Computed values

1. MoTa3W3 (Cm, no. 8): DFT (r2SCAN) lattice constant a 4.595 Å, lattice constant b 3.210 Å, lattice constant c 15.96 Å
2. As5Sc6Se (C2/m, no. 12): hybrid DFT (HSE06) volume 20 Å³ per atom
3. nickel digermanide (Fm-3m, no. 225), neutral H interstitial, 24-atom simulation cell: EV93 density of states within about 0.4 eV of the Fermi level 0.364 states/eV per atom
4. magnesium titanium trioxide(001) (P-1, no. 2), film thickness 10.1 Å: DFT (r2SCAN) surface energy 0.7 J/m²
5. AuInPdY (F-43m, no. 216), neutral Au on the Pd site, relative to the pure elements, supercell of 32 atoms: DFT (r2SCAN) formation energy 0.2 eV
6. CoCrMnSi(110) (F-43m, no. 216), film thickness 4.0 Å: DFT (r2SCAN) work function 4.1 eV
7. Ba4La3Te8Y (R-3m, no. 166), neutral La self-interstitial, 32-atom simulation cell: vdW-DF3-opt1 density of states within about 0.4 eV of the Fermi level 0.556 states/eV per atom
8. strontium hafnium oxide (R-3c, no. 167), Sb-on-Hf substitution, 1 out of 6: r2SCAN+D3(BJ) net spin moment of the cell 1 μB, largest spin moment on one atom 0.224 μB
9. Ga3Al5P2As6 (R3m), Be substituting for Al (site 4 of 5), 1 in 15: DFT (PBEsol) substitution energy 1.1 eV
10. Al5As2GaSb4 (P3m1, no. 156), neutral As on the Sb site (site 4 of 4), 48-atom simulation cell: Hartree-Fock computed widest gap near the Fermi level 6.156 eV, computed gap between filled and empty levels 6.156 eV
11. AuCuMgO4 (Imma, no. 74), Ca-on-Mg substitution, 1 out of 4: HSE12 computed gap between filled and empty levels 2.036 eV
12. C2SbSnZr4(11-20) (P-6m2, no. 187), film thickness 8.4 Å: hybrid DFT (HSE06) density of states within about 0.2 eV of the Fermi level 0.330 states/eV per atom
13. Pt2Si (P-62m), Ge substituting for Si (site 1 of 2), 5.56% Ge: hybrid DFT (HSE06) density of states within about 0.4 eV of the Fermi level 0.154 states/eV per atom
14. epsilon-indium(II) selenide, Zn-on-Se substitution (site 1 of 2), 1 out of 16: optB86b-vdW computed widest gap near the Fermi level 0.259 eV, computed gap between filled and empty levels 0.000 eV; vs expt.: undoped InSe (P-6m2): band gap 1.31 eV (4 K, near-band-edge photoluminescence peak)
15. trigermanium tetranitride (P31c, no. 159), Be-on-Ge substitution (site 2 of 2), 1 out of 12: DFT (r2SCAN) lattice constant a 8.212 Å, lattice constant c 5.882 Å, mean distance from the doped site to its 4 nearest neighbours 1.747 Å, change in volume per atom -1.355 %
16. BaGe2Mn2(101) (I4/mmm, no. 139), film thickness 11.5 Å: HISS computed band gap 0.0 eV
17. CdO2Sn(001) (P21/m, no. 11), film thickness 15.3 Å: r2SCAN+D3(BJ)-ATM (remark: doubtful: it includes the strain energy of another functional's geometry) surface energy 0.8 J/m²
18. Ag6O8SSi (I41/amd, no. 141), Zr-on-Ag substitution (5-fold site), 1 out of 12: hybrid DFT (HSE06) (remark: doubtful) computed widest gap near the Fermi level 0.750 eV
19. AuNiSn6(100) (C2/m, no. 12), film thickness 9.4 Å: DFT (PBEsol) density of states within about 0.2 eV of the Fermi level 0.398 states/eV per atom
20. ordered GaTe0.5S0.5, two-dimensional crystal: DFT (LDA) computed band gap 1.4 eV
21. Ba3MgO (Pm-3m, no. 221), S-on-O substitution, 1 out of 8: hybrid DFT (HSE06) density of states within about 0.4 eV of the Fermi level 0.782 states/eV per atom
22. As3Ga4In2P3 (P-4m2, no. 115), neutral H interstitial, relative to the pure elements, supercell of 24 atoms: DFT (r2SCAN) formation energy 1.8 eV
23. ScZrTiAl (P4/nmm), neutral Zr vacancy, 32-atom cell: HISS density of states within about 0.4 eV of the Fermi level 0.757 states/eV per atom
24. WMoS2Te2, As substituting for S (next to 1 Mo and 2 W) in a sheet, 1 in 12: DFT (PBEsol) (remark: doubtful) work function 4.2 eV